Simulation summary

At the DFT (PBEsol) level, YScAl2N4 (space group R3m) (-2.4% biaxial strain in the (10-10) plane) shows an atomic volume of 10.2 A^3/atom.
At the r²SCAN-L level, tetragonal NiLa2P2 (space group #139) (biaxial ε∥ = +1.5%, (100) plane) shows an atomic volume of 25.2 A^3/atom.
According to HSE06 hybrid DFT, tetragonal AlZr2Y (space group #123) has an atomic volume of 22.6 A^3/atom.
At the DFT (PBEsol) level, orthorhombic NaH2I (space group #59) (remark: doubtful: two programs disagree under PBEsol) shows an atomic volume of 25.1 A^3/atom.
According to SevenNet-l3i5 (machine-learned potential), hexagonal PdTiGe (space group #187) has an atomic volume of 15.9 A^3/atom. In the lab, PdTiGe (P-62m) shows a volume of 15.52 Å³/atom (293 K, diffraction).
According to r2SCAN meta-GGA, Y4ScAlN6 (space group C2/m) has an atomic volume of 13.2 A^3/atom.
At the PET-OMat-S (machine-learned potential) level, AgAl (space group I41/amd) shows an atomic volume of 16.9 A^3/atom. When AgAl (R-3m) is measured, the volume is 17.18 Å³/atom (diffraction).
According to r²SCAN+SOC, triclinic In2Sr2Si2PN5 (space group #1) has an atomic volume of 15.9 A^3/atom.
According to DFT (PBEsol), tetragonal NiTa (space group #129) has an atomic volume of 14.1 A^3/atom.
At the vdW-DF3-opt1 level, Zr4InO2Se (space group P-6m2) shows an atomic volume of 16.5 A^3/atom.
At the r2SCAN meta-GGA level, monoclinic TiPbO3 (space group #11) shows an atomic volume of 15.3 A^3/atom. In experiments on TiPbO3 (P4mm), the volume is 12.67 Å³/atom (158 K, diffraction).
At the HSE06 hybrid DFT level, Al3Se2S2 (space group C2/m) shows an atomic volume of 18.9 A^3/atom.